Calculated properties

crystal  space group  system  functional  remark  result  observed
cubic PtCr3N  Pm-3m  spin-polarized, FM  DFT (PBEsol)  -  calculated energy band gap 0.00 eV  -
ScGa4Al3N8  Pm  -1% uniaxial strain along [100]  mBJ  -  direction-averaged hole mass m_h (harmonic mean) 0.887 m_e  -
trigonal Zr2HfCN2  P3m1  -  PET-OMAD-S (machine-learned potential)  -  formation energy per atom -1.68 eV atom⁻¹  -
body-centered tetragonal zinc oxide  -  +1% biaxial strain parallel to (001)  DFT (PBEsol)  -  effective mass of electrons 0.14 m_e  unstrained ZnO (wurtzite, P63mc): electron mass 0.28 m_e (isotropic)
orthorhombic Ti2ZrBa3O9  Pmm2  -  RPBE  -  effective mass of electrons 0.77 m_e  -
MgTiO3  Pm-3m  -  WC  -  mean atomic volume 11.0 A^3/atom  MgTiO3 (R-3): volume 10.26 Å³/atom (diffraction)
Ga4NPAs2  C2  -  DFT (PBEsol)  -  mean atomic volume 18.6 A^3/atom  -
GaFeO2Cl2  -  two-dimensional crystal  DFT (PBEsol)  -  highest spin magnetic moment among all atomic sites 3.674 μ_B  -
tetragonal lithium iron arsenide  P4/nmm  spin-polarized, FM  DFT (PBEsol)  -  magnetic moment per atom 0.09 Bohr magnetons per atom  -
tetragonal HfSi3C4  P-4m2  -  MACE-MPA-0 (machine-learned potential)  doubtful: the cell is unstable against strain in DFT  elastic modulus C44 12.39 GPa; Poisson's ratio (Hill) 0.397; longitudinal acoustic velocity (polycrystalline average) 6.472 km/s; transverse wave speed c_T in a polycrystalline solid 2.675 km/s; θ_D from the mean sound velocity 395.6 K  -
orthorhombic Ni2CoTiSi8  Cmmm  -  PET-OMat-S (machine-learned potential)  -  mean atomic volume 14.2 A^3/atom  -
tetragonal Pd3Co4Fe7  P4/mmm  using the Fe7Co4Ni3 cell parameters  DFT (PBE)  -  density of states within about 0.4 eV of the Fermi energy 0.801 states/eV per atom; spin polarization near the Fermi level -56.99 %; highest spin magnetic moment among all atomic sites 2.934 μ_B  -
hexagonal In2Ca  P6_3/mmc  -1.2% biaxial strain parallel to (0001)  DFT (PBEsol)  -  mean atomic volume 25.5 A^3/atom  -
tetragonal In2Ag9Au  P4/mmm  +2.4% biaxial strain parallel to (100)  DFT (PBEsol)  -  cell length c 12.45 angstrom; theoretical density 11.00 g/cm^3; average nearest-neighbor distance 2.866 angstrom; shortest center-to-vertex distance in the Au coordination polyhedron 2.835 angstrom; maximum first-shell bond length around gold 2.927 angstrom; strain perpendicular to the (100) plane -3.487 %  -
wurtzite InSb  P63mc  +1.5% shear strain between [0001] and [11-20]  DFT (PBEsol)  -  average nearest-neighbor distance 2.819 angstrom; shortest center-to-vertex distance in the Sb coordination polyhedron 2.819 angstrom; maximum first-shell bond length around antimony 2.831 angstrom  -
rhombohedral NbTaLi2O6  R3  -1% biaxial strain parallel to (0001)  SevenNet-l3i5+D3(BJ) (machine-learned potential)  -  energy relative to the unstrained structure 1.422 meV/atom; average in-plane stress (tensile positive) -2.144 GPa  -
trigonal NbSi3C4  P3m1  -  PET-OMAD-S (machine-learned potential)  -  lowest zone-center optical phonon frequency (negative if imaginary) 41.54 1/cm  -
hexagonal GaAuSc  P6_3mc  -  PET-MAD-S 1.6 (machine-learned potential)  -  mean atomic volume 18.5 A^3/atom  -
orthorhombic ScY2AsN4  Pmm2  pressure: 4 GPa  DFT (PBE)  -  mean atomic volume 15.2 A^3/atom  -
trigonal selenium  P3_121  +2% biaxial strain parallel to (0001)  PBE+D3(BJ)  -  lowest zone-center optical phonon frequency (negative if imaginary) 120.8 1/cm  -
AgNiF4  Cmmm  -  DFT (PBE)  -  average nearest-neighbor distance 1.983 angstrom; cell parameter a 7.212 angstrom; cell length c 3.099 angstrom  -
cubic ZnMgAl4O8  F-43m  -2% biaxial strain parallel to (111)  DFT (PBE)  -  cell parameter a 8.092 angstrom; theoretical density 4.084 g/cm^3; average nearest-neighbor distance 1.918 angstrom; shortest center-to-vertex distance in the Al coordination polyhedron 1.904 angstrom; maximum first-shell bond length around aluminum 1.928 angstrom; strain perpendicular to the (111) plane 1.038 %  -
monoclinic Au2AgPt  P2/m  -  EAM (force field)  -  G_VRH 33.09 GPa; E_VRH 92.75 GPa; Poisson's ratio (Hill) 0.401; longitudinal acoustic velocity (polycrystalline average) 3.358 km/s; transverse wave speed c_T in a polycrystalline solid 1.363 km/s; θ_D from the mean sound velocity 181.4 K  -
trigonal Ti2Se3Te  P3m1  -0.5% biaxial strain parallel to (0001)  PBE+D3(BJ)  -  electronic density of states at the Fermi level N(E_F) 0.498 states/eV per atom; energy relative to the unstrained structure 0.472 meV/atom; average in-plane stress (tensile positive) -0.542 GPa  -
hexagonal MoSeTe  P6_3mc  -  rVV10  -  elastic modulus C13 14.92 GPa; elastic modulus C33 55.30 GPa; elastic modulus C44 15.52 GPa; Poisson's ratio (Hill) 0.236  -
SrCaPb2O6  I-42m  -  MACE-MPA-0 (machine-learned potential)  -  formation energy per atom -1.83 eV atom⁻¹  -
hexagonal FeBa3N3  P6_3/m  -  DFT-LDA  -  density of states within about 0.4 eV of the Fermi energy 0.438 states/eV per atom; highest spin magnetic moment among all atomic sites 1.259 μ_B  -
6H-zinc selenide  -  initial structure: P63mc  rSCAN  -  mean atomic volume 22.7 A^3/atom  ZnSe (F-43m): volume 22.55 Å³/atom (diffraction)
K4ZnBiAs  R3m  -1% biaxial strain in the (10-10) plane  PET-OMAD-S (machine-learned potential)  -  energy relative to the unstrained structure 0.708 meV/atom; average in-plane stress (tensile positive) -0.295 GPa  -
InScSe2Te  -  two-dimensional crystal  DFT-LDA  doubtful  VBM depth below vacuum 5.73 eV  -
orthorhombic Cd2SnF6  Cmcm  -  r2SCAN+rVV10  doubtful: it includes the strain energy of another functional's geometry  formation energy per atom -2.46 eV atom⁻¹  -
tetragonal NiFe2Ru  P4/mmm  +3% strain applied along the [001] axis  DFT (PBEsol)  doubtful  energy relative to the unstrained structure 6.145 meV/atom  -